Computed values

Task: estimate the GFN1-xTB (tight binding) result for B5N4P [Imm2].
Answer: cell volume per atom 7.0 Å³/atom

Experiment gives unstrained Se2Sn (CdI2 type (C6), P-3m1) a smallest direct gap of 1.62 eV (direct transition, optical absorption).
Q: What does r²SCAN+rVV10 give for CdI2-type Se2Sn (uniaxial [0001] strain of +2%)?
A: The calculated direct gap Eg,dir is 1.425 eV.

Q: What does DFT-PBEsol give for ordered Zn0.25Hg0.75Te [Amm2]?
A: The cell volume per atom is 32.8 Å³/atom.

Task: estimate the rVV10 result for F2OS [P1] (remark: without LO-TO splitting).
Answer: highest-frequency Γ mode without LO–TO splitting 1230 cm⁻¹

Q: What does DFT-r2SCAN give for Ga3AlN3P [R3m] (+1% biaxial strain in the (0001) plane)?
A: The lattice parameter along the a axis is 6.732 Å, the c-axis length is 8.192 Å, the ρ_calc is 4.790 g/cm³, the nearest-neighbor distance averaged over all atoms is 2.007 Å, the shortest center-to-vertex distance in the Ga coordination polyhedron is 2.018 Å and the maximum first-shell bond length around gallium is 2.217 Å.

Task: estimate the WC result for InGaAl2Sb2As2 [Cm] (remark: doubtful: the gap is so narrow that the bands may be crossed or inverted).
Answer: calculated direct gap Eg,dir 0.134 eV

Q: What does DFT-PBEsol give for ordered Hg0.25Zn0.75S [Cm] (under 1.5 GPa)?
A: The frequency of the lowest Γ-point optical mode (negative values denote imaginary frequencies) is 29.70 cm⁻¹.

When Al2GaN3 (alloy, P63mc) is measured, the band gap is 4.87 eV (film, optical transmittance and reflectance).
Task: estimate the PBEsol+D3(BJ) result for Al2GaN3 [P4/nmm] ((110) biaxial strain, ε = +1.2%).
Answer: calculated direct gap Eg,dir 2.224 eV

Task: estimate the DFT-PBEsol result for ScInN2 [Cmmm].
Answer: lattice parameter along the a axis 4.592 Å, unit-cell edge length b 13.64 Å, c-axis length 4.571 Å, ρ_calc 6.536 g/cm³ and nearest-neighbor distance averaged over all atoms 2.240 Å

Q: What does PET-OMat-S (machine-learned potential) give for MgCu2GeSe4 [I-42m]?
A: The C44 is 31.95 GPa, the polycrystalline Poisson's ratio ν (Hill average) is 0.317, the longitudinal sound velocity vl (polycrystalline) is 4.249 km s⁻¹, the S-wave velocity of the polycrystalline material is 2.199 km s⁻¹ and the Debye characteristic temperature from elastic data is 256.7 K.

Task: estimate the DFT-PBEsol result for NbPd2V [P4/mmm] (using the TaNbPd2 cell parameters) (remark: without LO-TO splitting).
Answer: highest-frequency Γ mode without LO–TO splitting 208 cm⁻¹

Task: estimate the DFT-r2SCAN result for Ge2NbTi2Zr [P4mm].
Answer: c-axis resistivity–mean free path product 24.61 10⁻¹⁶ Ω m²

When TaSiAs (P4/nmm) is measured, the resistivity is 310 μΩ cm (nanostructure, 620 nm, in the basal plane, 300 K, four-terminal resistance) and the resistivity is 398 μΩ cm (nanostructure, 725 nm, 300 K, four-terminal resistance).
Task: estimate the DFT-PBEsol result for TaSiAs [P4/nmm].
Answer: phonon-limited basal-plane resistivity at 300 K 39.79 uOhm cm, 300 K lattice-scattering resistivity along c 33.55 uOhm cm, λep 0.234 and electronic mean free path ℓ at 300 K 9.144 nm

In the lab, Al2O3 (α, R-3c) at ambient pressure shows a band gap of 8.8 eV (direct).
Q: What does DD-r²SCANH give for theta-Al2O3 [C2/m] (at 1.5 GPa)?
A: The calculated direct gap Eg,dir is 8.851 eV.

Task: estimate the DFT-r2SCAN result for AgAl2BaSi [Imm2] (remark: doubtful).
Answer: free-carrier plasma energy averaged over all directions 3.886 eV and direction-averaged resistivity scaling figure of merit (ρ0λ) 24.61 10⁻¹⁶ Ω m²

Q: What does DFT-r2SCAN give for AsNiTa [P-62m]?
A: The mean density of states in a window of roughly ±0.2 eV centred on EF is 0.503 states/eV per atom.

Q: What does LDA (VWN) give for Hf2TiSb [P4/mmm]?
A: The calculated electronic band gap is 0.00 eV.

Task: estimate the optB88-vdW result for Li2TiSe3 [Imm2] (remark: doubtful).
Answer: harmonic mean of the directional hole effective masses 1.497 m₀

Q: What does DFT-r2SCAN give for CoSiTa [F-43m]?
A: The frequency of the lowest Γ-point optical mode (negative values denote imaginary frequencies) is 268.9 cm⁻¹, the isotropic average of the lattice thermal conductivity tensor at 300 K is 34.15 W/m-K and the mean κ_lat of the monoisotopic crystal at T = 300 K is 34.30 W/m-K.

Task: estimate the DFT-r2SCAN result for Mg4SSeTe2 [Amm2].
Answer: calculated electronic band gap 2.37 eV

Task: estimate the AM05 result for ordered PbSi0.25Ge0.75 [P3m1] ((10-10)-plane biaxial strain: -2.25%, cell clamped out of plane).
Answer: mean density of states in a window of roughly ±0.2 eV centred on EF 0.141 states/eV per atom, elastic strain energy 10.46 meV/atom and mean in-plane stress (negative in compression) -2.484 GPa

Task: estimate the DFT-r2SCAN result for CuLa2LiO2Se2 [P-4m2].
Answer: cell volume per atom 18.4 Å³/atom

Task: estimate the PET-MAD-S 1.6 (machine-learned potential) result for I6KRb3Tl2 [C2].
Answer: B0 12 GPa

Task: estimate the rev-vdW-DF2 result for BiIn [P4/nmm] ((001) biaxial strain, ε = +0.8%).
Answer: mean magnitude of the group velocity on the Fermi surface 6.415 10⁵ m/s, elastic strain energy 0.824 meV/atom and mean in-plane stress (negative in compression) 0.428 GPa